DFT results

Calculations on calcium vanadium oxide (CaV₂O₆) (space group C2/m, no. 12) (uniaxial [010] strain of -0.5%) with LDA yield a calculated energy band gap of 2.73 eV.
With HSE06, we obtain for BaSrIn2Sb2 (space group P-3m1) (on the lattice of BaSrAg2Sb2) a calculated energy band gap of 0.00 eV.
Calculations on Ca₂TiGeO₆ (space group I4/m, no. 87) with r2SCAN yield a calculated energy band gap of 3.41 eV.
With PBEsol+DMFT, we obtain for CaMnAlIn₂ intermetallic (space group P4/mmm, no. 123) (remark: not the ground state) a calculated energy band gap of 0.00 eV.
With r2SCAN, we obtain for L21 Ni₂CuSn a calculated energy band gap of 0.00 eV.
With N12, we obtain for BaVSe₂H (space group P4/mmm, no. 123) (remark: not the ground state) a calculated energy band gap of 0.00 eV.
With HSEsol, we obtain for CH5NSe2 (space group Pc) (at 4 GPa) a calculated energy band gap of 1.42 eV.
Calculations on strontium lithium selenide (SrLi₂Se₂) (space group C2/c, no. 15) with HSE06 yield a calculated energy band gap of 3.67 eV.
With HSE12s, we obtain for Ti3NbSi2 (space group Cmcm) a calculated energy band gap of 0.00 eV.
Experiment gives unstrained NiMoO4 (P2/c) a band gap of 1.7 eV (polycrystal, 295 K, optical reflectance edge). Calculations on wolframite-type NiMoO₄ (space group P2/c, no. 13) ((001) biaxial strain, ε = -3%) with PBEsol yield a calculated energy band gap of 0.00 eV.
Calculations on LuAgTeSe (space group P2/m, no. 10) with HSE06 yield a calculated energy band gap of 1.37 eV.
In experiments on Sc2O3 (Ia-3), the band gap is 6.3 eV. With AM05, we obtain for scandium oxide (Sc₂O₃) (space group C2/m, no. 12) a calculated energy band gap of 3.82 eV.